Computed values

We ran SCAN on fcc Ti and found that its elastic constant C44 is 71.06 GPa, its VRH Poisson's ratio is 0.347, its speed of sound (longitudinal, polycrystalline) is 6.256 km/s, its shear sound speed (polycrystalline) is 3.029 km/s and its Debye temperature from elastic constants is 393.1 K. Experimentally, Ti (P63/mmc) has a longitudinal speed of sound of 6000 m/s (mean value), a transverse speed of sound of 3125 m/s, or 3.125 km/s (298 K) and a Debye temperature of 420 K (compiled low-temperature limit). Experimentally, Ti (α (hcp), P63/mmc) has a Poisson's ratio of 0.33 (293 K).
When WMoS3Se (Cm) is calculated with PBE+D3(BJ) (remark: doubtful), the effective mass of electrons is 0.64 m_e.
We ran GGA-PBE on ordered Ta0.25Nb0.75N (P-6m2) and found that its cell parameter a is 2.979 Å, its c-axis length is 11.16 Å, its mass per unit volume is 9.980 g/cm3, its average distance from each atom to its closest neighbor is 2.212 Å, its minimum first-shell coordination distance d_min of Nb is 2.211 Å and its maximum first-shell bond length around niobium is 2.223 Å.
We ran LDA on Ba2HfZrO6 (P4/mmm) (-1.6% (110) biaxial strain) and found that its theoretical electronic band gap is 3.20 eV.